Calculated properties

We ran PBE on CoRuSi4 (P4/mmm) and found that its calculated E_g is 0.0 eV.
We ran PBE on Mg3Cu2Ag3 (C222) and found that its calculated E_g is 0.0 eV.
When WMoSe4 (C2/m) is calculated with rev-vdW-DF2, the calculated E_g is 0.9 eV. As measured, Mo0.5W0.5Se2 (monolayer, P63/mmc) has an optical gap of 1.63 eV (monolayer, 12 K, photoluminescence).
When a (1 1 0)-oriented surface of AgCu3O2 (Cmce) (8.7 Å thick film) is calculated with r2SCAN+D4, the calculated E_g is 0.4 eV.
When HfTiO4 (Pmc2_1) is calculated with HSE03, the calculated E_g is 4.0 eV. Measurements on HfTiO4 (orthorhombic, Pbcn) find an optical gap of 3.42 eV (film, as deposited, indirect allowed transition, XPS Hf:Ti 0.48:0.52, optical absorption).
When a (1 0 0)-oriented surface of SnSi3 (Pmn2_1) (4.0 Å film with H-terminated surfaces) is calculated with r2SCAN, the calculated E_g is 2.2 eV.
When a (1 0 0)-oriented surface of CaCdF4 (Pmmn) (7.8 Å thick film) is calculated with PBE0@PBE, the calculated E_g is 6.7 eV.
When Bi4SbAs3Se6Te6 (Pm) is calculated with PBE+D3(BJ), the calculated E_g is 0.0 eV.
We ran HSE06@PBE on a (11-20)-oriented surface of Na2PdC2 (P-3m1) (6.7 Å thick film) and found that its calculated E_g is 1.6 eV. When bulk Na2PdC2 (P-3m1) is measured, the smallest direct gap is 2.09 eV (powder, diffuse reflectance).
When cubic K2AgSbCl6 is calculated with HSE06@PBE, the calculated E_g is 2.1 eV.
We ran HSE06@PBE on an isolated sheet of ZrPtS2Se2 (Pm) (thickness 1 layer) and found that its calculated E_g is 1.1 eV.
When a (1 1 1)-oriented surface of antifluorite Mg2Pb (8.0 Å thick film) is calculated with PBE (remark: doubtful: the gap is so narrow that the bands may be crossed or inverted), the calculated E_g is 0.1 eV.
We ran HSE06@PBE on SrSnS3 (Pnma) and found that its calculated E_g is 1.5 eV.
We ran r2SCAN on BN (F-43m) and found that its calculated E_g is 5.0 eV. When it is measured, the band gap is 6.2 eV (zinc blende, soft x-ray emission spectroscopy).
We ran PBEsol+D3(BJ) on SnGeO4 (Pmn2_1) and found that its calculated E_g is 0.6 eV.
When a (001) film of Al2Si2O7 (about 9 Å thick (on the ordered crystal's own axes), with Sc for the outermost Al) is calculated with PBEsol, the calculated E_g is 2.4 eV.